Calculated properties

Q: What does DFT-PBEsol give for Hf₂ZrB₆ (space group R-3m)?
A: The bulk modulus is 261 GPa.

Task: estimate the SevenNet-0 (machine-learned potential) result for SrLaBi (space group Imm2).
Answer: bulk modulus 34 GPa

Task: estimate the DFT-PBEsol result for half-Heusler titanium cobalt antimonide.
Answer: volume 16.4 Å³/atom

Q: What does DFT-PBEsol give for Ti₂CAs (space group R-3m)?
A: The formation energy is -0.89 eV/atom.

Q: What does HSE06@PBE give for monoclinic zirconia?
A: The calculated smallest direct gap is 5.631 eV.
Experimentally, it has a smallest direct gap of 5.3 eV (monoclinic, electron energy loss spectroscopy).

Q: What does DFT-PBE give for hexagonal lithium phosphide (space group P6₃/mmc) ((11-20) biaxial strain, ε = +1.5%)?
A: The hole mass (harmonic mean over directions) is 0.593 m_e, the energy relative to the unstrained cell is 1.972 meV/atom and the mean in-plane stress, positive in tension is 1.390 GPa.

Task: estimate the PET-OMAD-S (machine-learned potential) result for half-Heusler LuNiSb (space group F-43m).
Answer: volume 19.9 Å³/atom
In the lab, LuNiSb (F-43m) shows a volume of 20.04 Å³/atom (diffraction).

Task: estimate the DFT-PBEsol result for CoCuAl₃ (space group P3m1).
Answer: density of states within about 0.2 eV of the Fermi level 0.272 states/eV per atom, shear modulus (Hill average) 87.65 GPa, Young's modulus (Hill average) 215.8 GPa, elastic constant C11 244.8 GPa, elastic constant C12 84.28 GPa and elastic constant C13 63.33 GPa

Task: estimate the PET-OMat-S (machine-learned potential) result for TiWC (space group P3m1).
Answer: lowest optical phonon at the zone centre (negative if imaginary) 185.9 cm⁻¹

Task: estimate the MACE-MPA-0 (machine-learned potential) result for BeZnSeTe (space group R3m).
Answer: volume 23.3 Å³/atom

Task: estimate the DFT (LDA) result for AgCuAl (space group F-43m).
Answer: volume 16.0 Å³/atom

Q: What does GW (G₀W₀@PBE) give for 2H-YCuO₂ (space group P6₃/mmc)?
A: The calculated band gap is 3.72 eV.
In experiments on YCuO2 (phase not stated), the optical gap is 3.5 eV.